r2SCAN+rVV10 run on β-Li3N [P63/mmc] finished: energy of formation = -0.46 eV per atom [measured: Li3N (P6/mmm): formation enthalpy -164.6 kJ/mol (298 K)]
DFT-r2SCAN run on Al1 Au2 Lu1 [Fm-3m, #225] finished: density = 13.21 g/cm³, energy above competing phases = 60 meV/atom, cohesive energy = 4.42 eV/atom, states at Fermi level = 0.40 per eV per atom
DFT-HSE06 run on Ag1 Ga1 Si1 Te4 [I-4, #82] finished: calculated least direct gap = 2.16 eV
r2SCAN+rVV10 run on Cd2 Mg1 S3 [Immm, #71] finished: volume = 19.3 Å³ per atom
constrained RPA (on PBEsol's bands without spin) run on Cl2 Cu3 H6 O6 Zn1 [R-3m, #166] finished: repulsion U in the frontier d bands by constrained RPA = 2.5 eV, ratio U/W of the frontier d bands by constrained RPA = 2.06, ratio of the cost of moving an electron between two ions to its orbitals' spread by hopping = 1.86
DFT-r2SCAN run on Al2 As2 Cs2 O7 [P-3m1, #164] finished: net moment = 0.00 μB per atom
DFT-r2SCAN run on Na1 Te2 Y1 [R-3m, #166] finished: calculated least direct gap = 2.52 eV
r2SCAN+rVV10 run on Gd1 I1 O1 [Pmmn, #59] finished: density = 6.04 g/cm³, energy above competing phases = 135 meV/atom, cohesive energy = 5.72 eV/atom
DFT-r2SCAN run on Os1 Tc3 [P6_3/mmc, #194] finished: volume = 14.1 Å³ per atom
DFT-r2SCAN run on TiMoAl6 [P4/mmm] finished: shear modulus = 106 GPa, Young's modulus = 251 GPa
DFT-r2SCAN run on Cr2CoAl2Si4 [I4/mmm] finished: bulk modulus = 185 GPa
r2SCAN+U run on Rb2Fe2O5 [P4/nmm] (remark: the magnetic order is undecided) finished: largest atomic moment = 3.60 μB, magnetisation = 0.00 T, size of the spin polarisation at Fermi level = 0.0 %, lead of parallel spins over the best other order = -62.5 meV per magnetic atom
DFT-r2SCAN run on As1 B1 O3 [R3, #146] finished: volume = 31.9 Å³ per atom
r2SCAN+rVV10 run on TlTe [P-62m] finished: energy of formation = -0.19 eV per atom [measured: TlTe (I4/mcm): formation enthalpy -45 kJ/mol, or -0.233 eV per atom (at 298 K, by electromotive force measurements)]
DFT-PBE run on Bi4 Li4 U3 [P-3m1, #164] finished: net moment = 0.00 μB per atom
DFT-r2SCAN run on Al4 Fe8 Th1 [I4/mmm, #139] finished: energy of formation = -0.21 eV per atom
r2SCAN+rVV10 run on Mn6 Pt1 Sn6 [Amm2, #38] finished: volume = 19.3 Å³ per atom
DD-r2SCANH with spin-orbit coupling run on BaSiO3 [P21] finished: calculated band gap = 8.00 eV
DFT-r2SCAN run on Hg1 Li3 [I4/mmm, #139] finished: energy of formation = -0.27 eV per atom
r2SCAN+rVV10 run on Ag1 Lu1 O1 Se1 [R-3m, #166] finished: density = 8.87 g/cm³, energy above competing phases = 113 meV/atom, cohesive energy = 5.39 eV/atom
DFT-r2SCAN run on RbLaRu2O6 [R32] finished: largest atomic moment = 1.10 μB, magnetisation = 0.38 T, size of the spin polarisation at Fermi level = 100 %, lead of parallel spins over the best other order = 54 meV per magnetic atom
PBEsol, fully quasi-harmonic run on CASN [Cc, #9] finished: mean linear thermal expansion at 300 K in the full quasi-harmonic approximation by PBEsol = 4.3 10⁻⁶/K
DFT-r2SCAN run on Li1 Ni3 O4 [Immm, #71] finished: energy of formation = -1.36 eV per atom
r2SCAN+rVV10 run on CuF2·2H2O [C2/m, #12] finished: energy of formation = -1.35 eV per atom [measured: formation enthalpy -1158.5 kJ/mol for CuF2(H2O)2 (single crystal, 298.15 K)]